Computed values

r2SCAN meta-GGA predicts that intermetallic YZrCu2In2 [P-6m2] has a calculated bandgap of 0.00 eV.
r2SCAN meta-GGA predicts that the molybdenum ruthenium silicide MoRu3Si4 [R3] has a calculated bandgap of 0.00 eV.
AM05 gives intermetallic NiAu [P4/nmm] a calculated bandgap of 0.00 eV.
r²SCAN0 gives galena (PbS) [Fm-3m] (+2% biaxial strain in the (111) plane, other dimensions held) a calculated bandgap of 1.66 eV. As measured, unstrained PbS (Fm-3m) has a band gap of 0.41 eV (bulk).
LDA (VWN) predicts that the vanadium tantalum nitride VTa2N3 [R32] (at the lattice parameters of VW2N3) has a calculated bandgap of 0.00 eV.
optB88-vdW predicts that zinc oxide (ZnO) [I4cm] has a calculated bandgap of 1.15 eV. Experimentally, ZnO (hexagonal) has a band gap of 3.2 eV (300 K, direct).
optB88-vdW gives ZnCd2STe2 [I-4m2] a calculated bandgap of 0.45 eV.
HSE06 hybrid DFT predicts that PtZnSi [F-43m] has a calculated bandgap of 0.00 eV.
PBE0 predicts that the yttrium gallium aluminum nitride YGaAl3N5 [Imm2] has a calculated bandgap of 3.94 eV.
DFT (PBEsol) gives intermetallic La2Pt4ZnAg3 [C222] (ε_biax = -2% in the (100) plane) a calculated bandgap of 0.00 eV.
HSE06 hybrid DFT predicts that TiO2-II [Pbcn] (-1.5% biaxial strain in the (001) plane) has a calculated bandgap of 4.16 eV. Experiment gives TiO2 (Pbcn) an optical gap of 3.18 eV (nanostructure, roughly, taken as an indirect gap, at an unstated temperature, by EELS and diffuse reflectance, on a nanocrystalline powder).
RS-DDH gives LuAgSe2 [P2/m] a calculated bandgap of 2.32 eV.
r2SCAN meta-GGA gives Li3AgAu2At6 [P31m] a calculated bandgap of 0.70 eV.
HSEsol gives MgIr3 [Imm2] (-1.5% biaxial strain in the (001) plane) a calculated bandgap of 0.00 eV.
HSE12 predicts that the yttrium cobalt rhodium germanide Y2CoRh2Ge [C2/m] has a calculated bandgap of 0.00 eV.
r²SCAN+SOC predicts that Al2SbBi [P-4m2] has a calculated bandgap of 0.57 eV.
HSE06 hybrid DFT gives strontium nitride chloride (Sr2NCl) [P63/mmc] a calculated bandgap of 2.91 eV.
MS2 predicts that h-BN [P63/mmc] (+3% shear strain between [0001] and [1-100]) has a calculated bandgap of 4.61 eV. Experimentally, unstrained BN (hexagonal, P63/mmc) has a band gap of 6.4 eV (approximate).
LC-ωPBE predicts that ordered FrTlI1.5Br0.5 [Pm] has a calculated bandgap of 8.29 eV.
DD-r²SCANH gives CsK2Br3 [Immm] a calculated bandgap of 7.46 eV.
HLE16 gives ordered LiBaP0.5As0.5 [P-6m2] a calculated bandgap of 1.71 eV.
r2SCAN meta-GGA gives the potassium cadmium tin sulfide K2CdSnS4 [I-42m] (under biaxial strain of +1.5% in the (110) plane, other dimensions fixed) a calculated bandgap of 2.62 eV. Experimentally, unstrained K2CdSnS4 (monoclinic) has a band gap of 2.2 eV.
r2SCAN meta-GGA predicts that the potassium gold sulfide KAuS3 [C2/c] has a calculated bandgap of 2.03 eV.
LDA (VWN) gives the yttrium copper oxide YCuO3 [R-3c] a calculated bandgap of 0.00 eV.